DFT results

NaCoGe2O6 (space group Cm, No. 8) by DFT-r2SCAN -> formation energy per atom -1.75 eV atom⁻¹
CrMo8O27 (space group Ama2, No. 40) by r²SCAN+U -> formation energy per atom -1.81 eV atom⁻¹
MgZn3Se4 (space group I-42m, No. 121) by r²SCAN+rVV10 -> formation energy per atom -0.97 eV atom⁻¹
HfTaN3 (space group R-3, No. 148) by HSE06+D3 -> formation energy per atom -1.43 eV atom⁻¹
(OF2)(CF4) (space group Cmm2, No. 35) by HSE06+D3 -> formation energy per atom -1.24 eV atom⁻¹
CaFeScO4 (space group P21/m, No. 11) by r²SCAN+U -> formation energy per atom -2.97 eV atom⁻¹
norbergite-type Al3BO6 by DFT-HSE06 -> formation energy per atom -3.00 eV atom⁻¹
NaCl-type SrTe by DFT-r2SCAN -> formation energy per atom -2.04 eV atom⁻¹
Tm4PtAl (space group F-43m, No. 216) by DFT-r2SCAN -> formation energy per atom -0.74 eV atom⁻¹
LiCu4B9C12N9I5 (space group P1, No. 1) by r²SCAN+rVV10 -> formation energy per atom -0.70 eV atom⁻¹
Nd4NiMn3O12 (space group P-1, No. 2) by r²SCAN+U -> formation energy per atom -2.88 eV atom⁻¹
AuAsTe (space group C2/c, No. 15) by r²SCAN+rVV10 -> formation energy per atom -0.05 eV atom⁻¹
KMnHTe (space group P3m1, No. 156) by r²SCAN+rVV10 -> formation energy per atom -0.61 eV atom⁻¹
CdInPS (space group R3m, No. 160) by DFT-HSE06 -> formation energy per atom -0.54 eV atom⁻¹
Re2C (space group P63/mmc) by DFT-r2SCAN -> formation energy per atom -0.09 eV atom⁻¹
MnV5Cl12 (space group P-3m1, No. 164) by r²SCAN+U+rVV10 -> formation energy per atom -1.62 eV atom⁻¹
MgIn (space group I41/a, No. 88), without spin polarization by DFT-r2SCAN -> formation energy per atom -0.09 eV atom⁻¹
Li2Fe4B5 (space group Fmmm, No. 69) by DFT-PBEsol -> formation energy per atom -0.12 eV atom⁻¹
KVO2 (space group C2/m, No. 12) by r²SCAN+U -> formation energy per atom -2.22 eV atom⁻¹
Sc2AsSe (space group I41/amd, No. 141) by DFT-r2SCAN -> formation energy per atom -1.76 eV atom⁻¹
GaSiCN (space group P3m1, No. 156) by DFT-r2SCAN -> formation energy per atom -0.51 eV atom⁻¹
Na3PO4 (space group Pmn21, No. 31) by DFT-PBEsol -> formation energy per atom -2.21 eV atom⁻¹; vs lab value: Na3PO4 (tetragonal, P-421c): formation enthalpy = -1917 kJ/mol (298 K)
YIrN2 (space group R-3m) by DFT-r2SCAN -> formation energy per atom -0.79 eV atom⁻¹
Ca3Bi2Sc3Se4 (space group P-3m1, No. 164) by r²SCAN+rVV10 -> formation energy per atom -1.74 eV atom⁻¹
Hg2TaNbS4 (space group Pm, No. 6) by r²SCAN+rVV10 -> formation energy per atom -0.94 eV atom⁻¹
rhombohedral KNbO3 (space group R3m) by DFT-r2SCAN -> formation energy per atom -2.78 eV atom⁻¹; vs lab value: KNbO3 (orthorhombic perovskite, Amm2): formation enthalpy = -1336 kJ/mol, or -2.769 eV/atom (powder, 298 K, oxide melt solution calorimetry with thermochemical cycle)
Zn6(BF4)2As3F (space group P31m, No. 157) by r²SCAN+rVV10 -> formation energy per atom -1.82 eV atom⁻¹
MoAs (space group P-6m2) by DFT-r2SCAN -> formation energy per atom -0.28 eV atom⁻¹
Bi3Po2Te2 (space group R-3m, No. 166) by r²SCAN+D4 -> formation energy per atom -0.16 eV atom⁻¹
W4Re3CN2 (space group P-6m2) by DFT-r2SCAN -> formation energy per atom -0.12 eV atom⁻¹
AgSnSbSe3 (space group P3m1, No. 156) by r²SCAN+rVV10 -> formation energy per atom -0.28 eV atom⁻¹
ZnPt2O5 (space group Pmn21, No. 31) by DFT-HSE06 -> formation energy per atom -0.74 eV atom⁻¹